- orthorhombic KCoF₄ (potassium cobalt fluoride) [Amm2, No. 38]: r²SCAN largest atomic spin magnetic moment 3.230 μB
- KBaVO3 [Cmce]: r²SCAN largest atomic spin magnetic moment 1.690 μB
- tetragonal Hf₃VO₈ (hafnium vanadium oxide) [P-4m2, No. 115]: HSE06 largest atomic spin magnetic moment 0.875 μB
- rutile-type iron difluoride: PBE largest atomic spin magnetic moment 3.589 μB [experimental value: ordered moment 3.93 μB (rutile, single crystal, for Fe, high-energy nonresonant magnetic x-ray diffraction)]
- hexagonal Ba₃Cr₂SnO₉ (barium chromium tin oxide) [P6₃mc, No. 186]: PBE+U largest atomic spin magnetic moment 2.860 μB
- hexagonal LuCo₂B (lutetium cobalt boride) [P6₂22, No. 180]: PBE largest atomic spin magnetic moment 0.000 μB
- HfTi2VO8 [Pm], +2.4% uniaxial strain along [100]: LDA largest atomic spin magnetic moment 0.934 μB
- orthorhombic nickel(II) chromate (NiCrO₄) [Cmcm, No. 63], uniaxial [100] strain of -0.5%: PBEsol largest atomic spin magnetic moment 1.388 μB, energy difference ΔE with respect to the unstrained lattice 0.161 meV per atom, axial stress under uniaxial loading (tensile positive) -0.898 GPa